Calculations on Cu2ZnGeSe4 (CZGSe) in I-4 with SevenNet-l3i5 (machine-learned potential) yield an atomic volume of 23 Å^3/atom. Experimentally, Cu2ZnGeSe4 (I-42m) has a volume of 21.73 Å³/atom (diffraction).
With PBEsol, we obtain for Ba1 Cd3 Se4 in P63/mmc (remark: doubtful) a reciprocal of the direction-averaged inverse hole effective mass of 0.477 m_e.
With PET-MAD-S 1.6+D3(BJ) (machine-learned potential), we obtain for Se (elemental selenium) in P21 (remark: doubtful) an atomic volume of 28 Å^3/atom. Experimentally, Se (P21/c) has a volume of 28.47 Å³/atom (173 K, diffraction).
Calculations on Ba1 O5 Si1 Sr2 in Fmmm with LDA (remark: doubtful) yield a reciprocal of the direction-averaged inverse hole effective mass of 1.043 m_e.
With DD-RSH-CAM, we obtain for chalcopyrite zinc silicon nitride a calculated min. direct gap of 5.558 eV.
With WC, we obtain for Ca1 La1 Pt4 in F-43m (remark: doubtful: it includes the strain energy of another functional's geometry) a formation enthalpy of -1.0 eV atom⁻¹.
With LDA, we obtain for Be1 Ge2 Mg1 Sb4 in I-4 (remark: doubtful: it includes the strain energy of another functional's geometry) a formation enthalpy of 0.0 eV atom⁻¹.
Calculations on half-Heusler YNiBi in F-43m (at 2 GPa) with PBEsol yield a cell parameter a of 6.345 Å, a theoretical density of 9.270 g cm⁻³, a mean nearest-neighbor separation of 2.748 Å, a smallest first-neighbour distance of nickel of 2.748 Å, a longest Ni–X distance (X = first-shell neighbor) of 2.748 Å and a volumetric strain of -2.075 %. As measured, YNiBi (F-43m) at ambient pressure has a = 6.412 Å (polycrystal).
With HSE06, we obtain for Cu1 Ga1 Rh1 Ti1 in F-43m (under biaxial strain of -2.4% in the (111) plane) a min. optical phonon freq. at Γ (imag. as negative) of 102.8 1/cm.
With optB88-vdW, we obtain for Hf1 Pt1 S4 in P-3m1 (under biaxial strain of +2% in the (0001) plane) (remark: without LO-TO splitting) a highest Γ-point phonon frequency of 324 1/cm.
Calculations on ordered AlP0.5Sb0.5 in Pmc21 (at 4 GPa) with r²SCAN (remark: without LO-TO splitting) yield a highest Γ-point phonon frequency of 454 1/cm.
Calculations on Cu1 Mg4 Sc4 Zn1 in Cmmm with SevenNet-l3i5 (machine-learned potential) (remark: doubtful: it relaxed to a cell whose proportions differ from the given one's by over 8%) yield a min. optical phonon freq. at Γ (imag. as negative) of 68.79 1/cm.
Calculations on Cu2 Ni1 Pt1 in P4/mmm (at the lattice parameters of Cu2NiCo) with LDA (VWN) yield a Fermi velocity averaged over the Fermi surface of 2.892 10⁵ m/s and a maximum site-projected spin moment of 0.000 μB.
Calculations on In1 Li2 Pt1 in P4/mmm with LDA yield an atomic volume of 15 Å^3/atom.
With SevenNet-l3i5 (machine-learned potential), we obtain for Co1 Ni1 Rh2 in I-4m2 (remark: without LO-TO splitting) a highest Γ-point phonon frequency of 250 1/cm.
With SevenNet-0+D3(BJ) (machine-learned potential), we obtain for LaLuNb2O8 in I-4 (remark: doubtful: the cell is unstable against strain in DFT) a second-order elastic constant C11 of 211.1 GPa, a second-order elastic constant C12 of 114.8 GPa, a second-order elastic constant C13 of 74.28 GPa, a second-order elastic constant C33 of 175.4 GPa and a second-order elastic constant C44 of 33.98 GPa.